| formula | space group | case | functional | remark | result | measured |
|---|---|---|---|---|---|---|
| VMo3SeTe7 | - | sheet | rev-vdW-DF2 | - | electronic DOS in a window of about ±0.2 eV centered on the Fermi energy 0.382 states/eV per atom | - |
| trigonal SnGeSi | P3m1, No. 156 | uniaxially strained by -3% along [11-20] | r²SCAN | - | electronic DOS in a window of about ±0.2 eV centered on the Fermi energy 0.026 states/eV per atom; elastic strain energy 8.304 meV atom⁻¹; uniaxial normal stress (compression negative) -3.512 GPa | - |
| IrO2 | - | atomically thin sheet, biaxial in-plane strain ε = +2% | r2SCAN+SOC | - | electronic DOS in a window of about ±0.2 eV centered on the Fermi energy 0.981 states/eV per atom; average in-plane stress (tensile positive) 3.958 N/m | - |
| monoclinic TiTaVSi6 | P2, No. 3 | uniaxially strained by +3% along [010] | revTPSS | - | electronic DOS in a window of about ±0.2 eV centered on the Fermi energy 0.322 states/eV per atom | - |
| hexagonal WMoRu6 | P-6m2, No. 187 | uniaxially strained by -1% along [0001] | GGA-PBE | - | electronic DOS in a window of about ±0.2 eV centered on the Fermi energy 1.039 states/eV per atom; elastic strain energy 2.345 meV atom⁻¹; uniaxial normal stress (compression negative) -5.004 GPa | - |
| HfTa2W2C5 | Imm2 | -1.2% uniaxial strain along [010] | GGA-PBEsol | - | electronic DOS in a window of about ±0.2 eV centered on the Fermi energy 0.387 states/eV per atom; elastic strain energy 3.323 meV atom⁻¹; uniaxial normal stress (compression negative) -8.550 GPa | - |
| NiAs-type SnCu | - | uniaxially strained by +1.5% along [0001] | GGA-PBE | - | electronic DOS in a window of about ±0.2 eV centered on the Fermi energy 0.339 states/eV per atom; average v_F 10.95 10⁵ m/s; uniaxial normal stress (compression negative) 1.839 GPa | - |
| beta′-MgAg | - | pressure: 4 GPa | GGA-PBEsol | - | electronic DOS in a window of about ±0.2 eV centered on the Fermi energy 0.270 states/eV per atom; average v_F 12.82 10⁵ m/s; direction-averaged Drude plasma frequency 8.634 eV; ρ × λ (directional average) 8.947 10⁻¹⁶ Ω m² | - |
| monoclinic SnSi3C | C2/m, No. 12 | - | GGA-PBE | doubtful | electronic DOS in a window of about ±0.2 eV centered on the Fermi energy 0.321 states/eV per atom | - |
| B20 MnGe | - | - | r²SCAN | - | electronic DOS in a window of about ±0.2 eV centered on the Fermi energy 0.407 states/eV per atom; degree of spin polarisation around E_F -14.90 %; max. atomic spin moment m_s 2.510 μ_B | ordered moment 1.83 μB (B20 cubic, for Mn, 10 K, neutron powder diffraction) |
| D022 TiAl3 | - | pressure: 4.5 GPa | DFT-LDA | - | electronic DOS in a window of about ±0.2 eV centered on the Fermi energy 0.413 states/eV per atom; average v_F 4.712 10⁵ m/s | - |
| orthorhombic Pb2FeTaO6 | Pmm2, No. 25 | biaxial ε_∥ = -1%, (010) plane | GGA-PBEsol | not the ground state | electronic DOS in a window of about ±0.2 eV centered on the Fermi energy 0.266 states/eV per atom; degree of spin polarisation around E_F -55.04 %; max. atomic spin moment m_s 3.438 μ_B | unstrained Pb2FeTaO6 (alloy, R3m): ordered moment 3.08 μB (for Fe, 10 K, neutron powder diffraction) |
| hexagonal ZnTe | P63/mmc, No. 194 | pressure: 1 GPa | WC | - | electronic DOS in a window of about ±0.2 eV centered on the Fermi energy 0.275 states/eV per atom; average v_F 5.845 10⁵ m/s | - |
| hexagonal CuCd4As3 | P-6m2, No. 187 | pressure: 1 GPa | r²SCAN | - | electronic DOS in a window of about ±0.2 eV centered on the Fermi energy 0.270 states/eV per atom | - |
| cubic CaAu5 | F-43m, No. 216 | biaxial ε_∥ = -3%, (111) plane | r²SCAN | - | electronic DOS in a window of about ±0.2 eV centered on the Fermi energy 0.319 states/eV per atom | - |
| orthorhombic Ni3Fe | Pmmn, No. 59 | +3% shear deformation between [100] and [001] | GGA-PBE | - | electronic DOS in a window of about ±0.2 eV centered on the Fermi energy 0.883 states/eV per atom; degree of spin polarisation around E_F -63.50 %; max. atomic spin moment m_s 2.892 μ_B; elastic strain energy 1.921 meV atom⁻¹; shear stress τ 2.150 GPa | unstrained Ni3Fe (Pm-3m): ordered moment 2.97 μB (for Fe, neutron diffraction) |